crystal & symmetry & system & functional & remark & result & expt. \\
\hline
NbPdSe$_{6}$Ta & Cm & two-dimensional crystal, 1L & PBE+D3(BJ) & - & work function 5.15 eV & - \\
InGaSSe & P3m1 & sheet, 4 layers & PBE+D3(BJ) & - & mean distance to the nearest neighbour 2.510 Å; height between the outermost atoms 29.17 Å; mean spacing of the layers 8.083 Å & - \\
(10$\bar{1}$0)-oriented Al$_{3}$Cu$_{2}$ surface & P$\bar{3}$m1 & 3.6 Å thin film & DFT-PBE & doubtful: the k-mesh, or the interpolation on it, may be too coarse & density of states within about 0.2 eV of the Fermi level 0.569 states/eV per atom & - \\
Al$_{4}$NiRu$_{3}$ & Im$\bar{3}$m & - & DFT-PBEsol & - & computed band gap 0.00 eV & - \\
(1 1 0)-oriented BaCuH$_{6}$In surface & F$\bar{4}$3m & 10.8 Å thin film & DFT-PBE & - & work function 3.79 eV & - \\
S$_{2}$Ti & P$\bar{3}$m1 & two-dimensional crystal, 1L & DFT (LDA) & doubtful & density of states within about 0.2 eV of the Fermi level 0.178 states/eV per atom & - \\
(11$\bar{2}$0)-oriented Be$_{4}$CdS$_{3}$Se$_{2}$ surface & R3m & 3.6 Å thin film & r2SCAN+D4 & - & electron affinity 2.99 eV & - \\
(1 0 0)-oriented Ge$_{2}$MoSi$_{2}$Ta surface & C2/m & 12.2 Å thin film & DFT-PBEsol & - & work function 4.23 eV & - \\
orthorhombic Br$_{3}$CsPb & - & - & PET-MAD-S 1.6 (machine-learned potential) & - & volume 38.5 Å³ per atom & volume = 39.66 Å³/atom (293 K, diffraction) \\
GeMg$_{2}$N$_{4}$Si & P2$_{1}$ & C substituting for N (site 4 of 4), 1 of 16 replaced & MACE-MPA-0 (machine-learned potential) & - & substitution energy 3.02 eV & - \\
WMoSi4 & P21/m & neutral Si vacancy (next to 3 Mo, 5 Si and 2 W), 24-atom cell & DFT-r2SCAN & - & mean outward shift of the defect site's first shell of neighbours -0.015 Å; largest shift of a host atom 0.097 Å & - \\
(1 0 0)-oriented FePdSi$_{2}$Zr surface & I$\bar{4}$m2 & 3.9 Å thin film & DFT-PBE & doubtful & mean distance to the nearest neighbour 2.337 Å; distance between the film's outermost nuclei 2.702 Å; shortest distance between two atoms 2.249 Å & - \\
(10$\bar{1}$0)-oriented MgPtScSi surface & P6$_{3}$mc & 11.2 Å thin film & DFT (LDA) & - & computed band gap 0.00 eV & - \\
MoRu$_{6}$W & P$\bar{6}$m2 & - & SevenNet-l3i5 (machine-learned potential) & - & bulk modulus 306 GPa & - \\
(10$\bar{1}$0)-oriented cinnabar-type HgSe surface & - & 9.8 Å thin film & DFT (LDA) & - & electron affinity 4.89 eV & - \\
Cu4AgAl & Pm & - & DFT-PBE & - & mean distance from Cu to its 12 nearest neighbours 2.672 Å; mean distance from Ag to its 12 nearest neighbours 2.709 Å & - \\